First-principles data

Q: What does SCAN give for Hf2BiKO6 (Pmm2, no. 25) (+3% axial strain in the [010] direction) (remark: doubtful)?
A: The hole effective mass (harmonic mean over directions) is 1.770 mₑ.

Q: What does MACE-MPA-0 (machine-learned potential) give for α-WB (I41/amd, no. 141) ((001) plane strained biaxially by -3%)?
A: The energy difference ΔE with respect to the unstrained lattice is 38.28 meV/atom and the average in-plane stress (tensile positive) is -18.51 GPa.

Task: estimate the r2SCAN meta-GGA result for ZnCd2SeTe2 (Imm2, no. 44).
Answer: hole effective mass (harmonic mean over directions) 0.216 mₑ

Q: What does DFT (PBEsol) give for a free-standing 2D crystal of SnHfSiGeTe8?
A: The E_vac − E_CBM is 4.55 eV.

Task: estimate the DFT (PBEsol) result for TaNbC2 (C2).
Answer: volume per atom 11.0 A^3/atom

Task: estimate the DFT (PBE) result for ordered Sn0.125Ge0.125Si0.75 (R3m, no. 160) (at 3 GPa).
Answer: relative volume change -3.604 %

Task: estimate the DFT (PBE) result for TiSi (Cmmm, no. 65) (-1.6% axial strain in the [001] direction).
Answer: lowest q = 0 optical phonon frequency ν_opt (minus sign if imaginary) 127.0 cm^-1

Task: estimate the PBEsol+U result for AlInCdO4 (R3m, no. 160) (remark: without LO-TO splitting).
Answer: maximum zone-center phonon frequency (no LO-TO splitting) 667 cm^-1

Q: What does PBE+U give for Cr4Ca3SrO12 (Pm, no. 6)?
A: The magnetization M is 0.00 μ_B/atom.

Q: What does DFT (PBE) give for a free-standing 2D crystal of SnZrS4?
A: The E_vac − E_CBM is 6.28 eV.

Q: What does PBEsol+D3 give for NaOH (R3m, no. 160)?
A: The volume per atom is 9.5 A^3/atom.
Measurements on NaOH (P21/m) find a volume of 10.98 Å³/atom (diffraction).

Task: estimate the DFT (PBEsol) result for ordered KCl0.75Br0.25 (R-3m, no. 166) ((0001) plane strained biaxially by +3%).
Answer: static ε_r 5.7

Q: What does HSE06 hybrid DFT give for Sb2Te3 (R-3m) (+0.75% uniaxial strain along [11-20]) (remark: doubtful: the step to a band edge, which was taken from another method's bands, may not hold here)?
A: The calculated bandgap is 0.00 eV.
When unstrained Sb2Te3 (R-3m) is measured, the band gap is 0.3 eV (300 K).

Q: What does r2SCAN meta-GGA give for AlB2-type MoB2?
A: The C13 is 237.2 GPa, the C33 is 393.4 GPa, the C44 is 156.1 GPa, the VRH Poisson's ratio is 0.271, the isotropic aggregate V_P is 8.516 km/s and the polycrystalline shear wave velocity is 4.771 km/s.

Task: estimate the DFT (PBE) result for alpha-Ti (P63/mmc, no. 194) ((0001) plane strained biaxially by +1.5%).
Answer: ε_zz (z normal to the (0001) plane) -1.257 %

Q: What does rVV10 give for CrBr2 (C2/m, no. 12) (at 3 GPa) (remark: not the ground state; doubtful: the gap is so narrow that the bands may be crossed or inverted)?
A: The calculated bandgap is 0.02 eV.

Task: estimate the DFT (PBE) result for Ti2O3 (R-3m).
Answer: calculated bandgap 0.60 eV
Experimentally, Ti2O3 (α, R-3c) has a band gap of 0.1 eV (approximate value).

Task: estimate the rev-vdW-DF2 result for B2NAs (P3m1, no. 156) (at 2 GPa).
Answer: volume per atom 10.6 A^3/atom

Q: What does SevenNet-0+D3(BJ) (machine-learned potential) give for HfZrO4 (I41/a)?
A: The lowest q = 0 optical phonon frequency ν_opt (minus sign if imaginary) is 39.02 cm^-1.

Q: What does PET-MAD-S 1.6 (machine-learned potential) give for WMoN2 (Pmm2)?
A: The E_f is -0.32 eV atom⁻¹.

Q: What does DFT (PBE) give for CuRb2AsCl6 (P-3m1, no. 164)?
A: The conduction-band effective mass is 0.59 mₑ.

Task: estimate the DFT (PBE) result for Ag2As2S3Te3 (Cm, no. 8) (same cell size and shape as Ag2Sb2S3Te3).
Answer: DOS near E_F (about ±0.2 eV) 0.337 states/eV per atom

Task: estimate the DFT (PBEsol) result for SnHfO4 (Cmmm, no. 65) (+2.4% [001] uniaxial strain, lateral dimensions fixed).
Answer: average distance from each atom to its closest neighbor 2.085 angstrom, min. Sn–1NN distance 2.084 angstrom and first-shell Sn bond distance (max.) 2.106 angstrom

Q: What does PET-MAD-S 1.6 (machine-learned potential) give for InBSb2 (R3m, no. 160)?
A: The isotropic shear modulus μ (Hill approximation) is 28.53 GPa, the VRH Young's modulus is 72.55 GPa, the C11 is 77.81 GPa, the C12 is 23.90 GPa, the C13 is 40.74 GPa and the C33 is 137.0 GPa.

Q: What does DFT-LDA give for a free-standing 2D crystal of CrWO6 (remark: doubtful)?
A: The E_vac − E_CBM is 8.38 eV.

Task: estimate the MACE-MPA-0+D3(BJ) (machine-learned potential) result for TiZrPbCaO6 (Pm, no. 6) ((010) plane strained biaxially by +3%).
Answer: volume per atom 14.4 A^3/atom

Q: What does r2SCAN meta-GGA give for InGaPSb (R3m)?
A: The isotropic shear modulus μ (Hill approximation) is 34.38 GPa, the VRH Young's modulus is 86.67 GPa, the C11 is 112.9 GPa, the C12 is 37.73 GPa and the C13 is 29.00 GPa.

Q: What does r2SCAN meta-GGA give for PdCa4O6 (R-3c, no. 167) ((0001) plane strained biaxially by -2.4%)?
A: The hole effective mass (harmonic mean over directions) is 1.885 mₑ, the energy difference ΔE with respect to the unstrained lattice is 11.18 meV/atom and the average in-plane stress (tensile positive) is -5.796 GPa.

Q: What does r2SCAN meta-GGA give for BaCdOS (Cmcm) (remark: without LO-TO splitting)?
A: The maximum zone-center phonon frequency (no LO-TO splitting) is 563 cm^-1.

Task: estimate the r2SCAN meta-GGA result for corundum-type In2O3 (R-3c, no. 167).
Answer: lowest q = 0 optical phonon frequency ν_opt (minus sign if imaginary) 127.6 cm^-1, one-third of the trace of the high-frequency dielectric tensor 4.473 and mean long-wavelength refractive index 2.115
Measurements on In2O3 (Ia-3) find an electronic permittivity of 4.5 and a refractive index of 1.95 (at 1250 nm).

Q: What does PBE0 give for TlRbF4 (P4/mbm, no. 127)?
A: The calculated bandgap is 4.56 eV.

Task: estimate the DFT (PBEsol) result for CuAu-ordered AlGaN2 (P-4m2) (-2% biaxial strain in the (001) plane).
Answer: lowest q = 0 optical phonon frequency ν_opt (minus sign if imaginary) 245.3 cm^-1